LiAsF6 (C2/m) was studied in PBEsol (remark: doubtful), where its m$_{h}$* (harmonic average over directions) equals 4.308 mₑ.
Within MS2, AgVZr (No. 129) (external pressure of 2.5 GPa) is found to have an average DOS within approximately ±0.2 eV of the Fermi level of 0.821 states/eV per atom.
Within PET-MAD-S 1.6 (machine-learned potential), ScRhAu2 (P4/mmm) is found to have a K$_{0}$ of 138 GPa.
AlAsSZn (No. 160) (-1.2% isotropic strain within the (0001) plane) was studied in LC-ωPBE, where its theoretical band gap E$_{g}$ equals 7.0 eV.
LiSrTlCl6 (P312) was studied in HISS, where its theoretical minimum vertical band gap equals 3.704 eV.
Within PET-OMAD-S (machine-learned potential), CuLaPb (No. 186) (cell parameters taken from LaAgPb) (remark: without LO-TO splitting) is found to have a maximum zone-center phonon frequency (no LO-TO splitting) of 123 1/cm.
Within B1WC, InScSe$_{2}$ (No. 194) (-2% isotropic strain within the (0001) plane) is found to have an atomic volume of 24 Å^3/atom.
GaN$_{2}$Sc (No. 156) (-4.5% uniaxial deformation along [1$\bar{1}$00]) was studied in PET-MAD-S 1.6 (machine-learned potential), where its atomic volume equals 13 Å^3/atom.
FeNaS$_{3}$ (No. 148) (+2% isotropic strain within the (0001) plane) was studied in PET-MAD-S 1.6 (machine-learned potential) (remark: doubtful: it relaxed to a cell whose proportions differ from the given one's by over 8%), where its total energy per atom referenced to zero strain equals 4.108 meV atom⁻¹ and its half-trace of the in-plane stress tensor (compression negative) equals 1.821 GPa.
Within CHGNet 0.3.0 (machine-learned potential), AuBa$_{2}$In$_{3}$ (No. 8) is found to have a frequency of the lowest Γ-point optical mode (negative values denote imaginary frequencies) of 24.19 1/cm.
A-type gadolinium oxide (-3.6% biaxial (10$\bar{1}$0) strain at constant perpendicular cell length) was studied in rigid-ion Morse (force field) (remark: without LO-TO splitting), where its maximum zone-center phonon frequency (no LO-TO splitting) equals 541 1/cm. Measurements on unstrained Gd2O3 (Ia-3) find a highest zone-centre phonon of 569 cm⁻¹ (powder, Raman).
Within HSE06, AsGa$_{3}$InP$_{3}$ (No. 160) is found to have a theoretical minimum vertical band gap of 1.134 eV.